{"formula": "Sn2Te6Ti", "sg": "#162", "xc": "HSE06+D3(BJ)", "remark": "doubtful", "density of states within about 0.2 eV of the Fermi level [states/eV per atom]": 0.594}
{"formula": "LaYAgZn", "sg": "F-43m", "xc": "r2SCAN", "density of states within about 0.2 eV of the Fermi level [states/eV per atom]": 0.782, "mean Fermi velocity [10⁵ m/s]": 3.889}
{"formula": "CuGe4Ni", "sg": "#166", "xc": "HISS", "remark": "doubtful: it relaxed to a cell whose proportions differ from the given one's by over 8%", "density of states within about 0.2 eV of the Fermi level [states/eV per atom]": 0.273}
{"formula": "Zr4MoPd", "sg": "P4/mmm", "xc": "r2SCAN", "density of states within about 0.2 eV of the Fermi level [states/eV per atom]": 1.167, "Drude plasma energy (mean over directions) [eV]": 4.373, "Drude plasma energy (in the basal plane) [eV]": 4.644, "Drude plasma energy (along c) [eV]": 3.774, "resistivity times mean free path, ρλ (mean over directions) [10⁻¹⁶ Ω m²]": 9.687, "resistivity times mean free path, ρλ (in the basal plane) [10⁻¹⁶ Ω m²]": 8.456}
{"formula": "Rh3Ga", "sg": "Pm-3m", "xc": "LDA (VWN)", "density of states within about 0.2 eV of the Fermi level [states/eV per atom]": 1.105, "mean Fermi velocity [10⁵ m/s]": 2.898}
{"formula": "NbRu2Ta2W", "sg": "#65", "case": "+3% [001] uniaxial strain, lateral dimensions fixed", "xc": "optB88-vdW", "density of states within about 0.2 eV of the Fermi level [states/eV per atom]": 0.712}
{"formula": "Sc2RuPt", "sg": "P4/mmm", "case": "+1% biaxial strain in the (100) plane", "xc": "r2SCAN", "remark": "doubtful", "density of states within about 0.2 eV of the Fermi level [states/eV per atom]": 0.223, "mean Fermi velocity [10⁵ m/s]": 5.585}
{"formula": "AsIrLa", "sg": "#109", "case": "(100) plane strained biaxially by -2%", "xc": "PBEsol", "density of states within about 0.2 eV of the Fermi level [states/eV per atom]": 0.623, "energy relative to the unstrained cell [meV/atom]": 9.993, "mean in-plane stress, positive in tension [GPa]": -3.705}
{"formula": "Be", "sg": "#194", "case": "strained +3.6% in shear between [0001] and [11-20]", "xc": "MN12-SX", "density of states within about 0.2 eV of the Fermi level [states/eV per atom]": 0.055}
{"formula": "Heusler Co2ScSn", "case": "P = 5 GPa", "xc": "LDA", "density of states within about 0.2 eV of the Fermi level [states/eV per atom]": 0.513, "mean Fermi velocity [10⁵ m/s]": 3.324, "spin polarisation near the Fermi level [%]": 42.09, "largest spin moment on one atom [μB]": 0.568, "expt.": "Co2ScSn (Fm-3m) at ambient pressure: ordered moment 0.55 μB (for Co, magnetization at 5 K)"}
{"formula": "PdPtSi", "sg": "#216", "xc": "r2SCAN+SOC", "density of states within about 0.2 eV of the Fermi level [states/eV per atom]": 0.447}
{"formula": "B2BaRh2", "sg": "#139", "xc": "AM05", "density of states within about 0.2 eV of the Fermi level [states/eV per atom]": 0.253}
{"formula": "CuNiSi2Zr", "sg": "#119", "xc": "HISS", "density of states within about 0.2 eV of the Fermi level [states/eV per atom]": 0.180, "shear modulus (Hill average) [GPa]": 102.5, "Young's modulus (Hill average) [GPa]": 258.0, "elastic constant C11 [GPa]": 282.0, "elastic constant C12 [GPa]": 112.8, "elastic constant C13 [GPa]": 129.5}
{"formula": "Ge2W", "sg": "#139", "case": "[110] axis strained uniaxially by -0.5%", "xc": "r2SCAN", "density of states within about 0.2 eV of the Fermi level [states/eV per atom]": 0.213, "mean Fermi velocity [10⁵ m/s]": 4.663, "energy relative to the unstrained cell [meV/atom]": 0.493, "uniaxial stress, positive in tension [GPa]": -2.019}
{"formula": "Hf2CrN3", "sg": "Immm", "case": "+1.5% biaxial strain in the (001) plane", "xc": "HSE06", "density of states within about 0.2 eV of the Fermi level [states/eV per atom]": 0.177, "spin polarisation near the Fermi level [%]": -11.69, "largest spin moment on one atom [μB]": 2.988, "energy relative to the unstrained cell [meV/atom]": 8.180, "mean in-plane stress, positive in tension [GPa]": 7.195}
{"formula": "InMnSn", "sg": "#129", "xc": "LDA", "density of states within about 0.2 eV of the Fermi level [states/eV per atom]": 0.722, "largest spin moment on one atom [μB]": 3.159}
{"formula": "CGaTaTi", "sg": "#164", "case": "same cell size and shape as HfTaGaC", "xc": "OFR2", "density of states within about 0.2 eV of the Fermi level [states/eV per atom]": 0.335}
{"formula": "La2NiZn", "sg": "#225", "xc": "r2SCAN+rVV10", "density of states within about 0.2 eV of the Fermi level [states/eV per atom]": 0.760, "mean Fermi velocity [10⁵ m/s]": 4.334}
{"formula": "Nb2Ru4Mo3", "sg": "P-3m1", "xc": "r2SCAN+SOC", "density of states within about 0.2 eV of the Fermi level [states/eV per atom]": 0.936}
{"formula": "AgCrHf", "sg": "#129", "case": "same cell size and shape as HfNbAg", "xc": "HSE06", "density of states within about 0.2 eV of the Fermi level [states/eV per atom]": 0.650}
{"formula": "Zr2N", "sg": "I41/amd", "xc": "LDA", "density of states within about 0.2 eV of the Fermi level [states/eV per atom]": 0.422}
{"formula": "BaCaSn2Zn2", "sg": "#164", "xc": "r2SCAN+SOC", "density of states within about 0.2 eV of the Fermi level [states/eV per atom]": 0.149}
{"formula": "B2Ta", "sg": "#59", "case": "same cell size and shape as WB2", "xc": "LDA", "density of states within about 0.2 eV of the Fermi level [states/eV per atom]": 0.507}
{"formula": "GaNiTa", "sg": "#107", "xc": "PBEsol", "density of states within about 0.2 eV of the Fermi level [states/eV per atom]": 0.514, "mean Fermi velocity [10⁵ m/s]": 4.735, "shear modulus (Hill average) [GPa]": 78.57, "Young's modulus (Hill average) [GPa]": 207.9, "elastic constant C11 [GPa]": 279.8, "elastic constant C12 [GPa]": 146.5}